Calculated properties

TM run on α-Ga4GeO8, under uniaxial strain of +3% in the [010] direction finished: calculated Eg^dir = 2.323 eV
HSEsol run on ZrW2Se8 in P-3m1 finished: calculated Eg^dir = 0.801 eV
HSE06+D3(BJ) run on MoSnS2Se2 in R3m, no. 160, P = 3 GPa (remark: doubtful) finished: calculated Eg^dir = 1.683 eV
r2SCAN+rVV10 run on In5Al3PSb7 in Pmm2, no. 25 finished: calculated Eg^dir = 0.366 eV
HSE06 run on Rb4SnPb3Br12 in I4/m finished: calculated Eg^dir = 2.200 eV
HSE06 run on Cs2Na2HfSe4 in C222, no. 21 finished: calculated Eg^dir = 3.657 eV
DD-RSH-CAM run on In3Al2PSb4 in Cm, no. 8, [010], [001] shear strain component = +3% finished: calculated Eg^dir = 0.756 eV
r2SCAN+D3(BJ) run on SeOH2 in Pca21, no. 29, P = 6 GPa finished: calculated Eg^dir = 2.179 eV
r2SCAN+D3(BJ) run on C16H10HgN4O2 in P-1, no. 2 finished: calculated Eg^dir = 2.079 eV
HSE06 run on Al7P2As3Sb2 in R3m, no. 160 finished: calculated Eg^dir = 1.207 eV
LDA run on AlCuS2 in R-3m, no. 166, same cell size and shape as ScCuS2 finished: calculated Eg^dir = 1.844 eV [experiment: unstrained AlCuS2 (I-42d): band gap 3.5 eV (optical absorption and thermoreflectance)]
PBEsol run on CdSnP2 chalcopyrite, +3% biaxial strain in (001), no Poisson relaxation (remark: doubtful: the gap is so narrow that the bands may be crossed or inverted) finished: calculated Eg^dir = 0.049 eV [experiment: unstrained CdSnP2 (I-42d): band gap 1.16 eV (300 K, reflectance spectra)]
HSE06 run on Sr2Ba2Mg2P2BiSb in Cm, no. 8 finished: calculated Eg^dir = 1.030 eV, hole effective mass (harmonic mean over directions) = 0.383 m_0
M06-2X run on C6H8Br2N2Ni in P2/c, no. 13, same cell size and shape as C6H8Cl2N2Ni finished: calculated Eg^dir = 7.150 eV
CAM-B3LYP run on Hf2ZrGeO8 in C2/m finished: calculated Eg^dir = 7.226 eV
PBE0 run on Ruddlesden-Popper Ba4Zr3S10 in I4/mmm, no. 139, uniaxial strain ∥ [110]: +3%, transverse dimensions constant finished: calculated Eg^dir = 2.235 eV, E_strained − E_unstrained = 8.077 meV per atom, tension-positive uniaxial stress = 3.190 GPa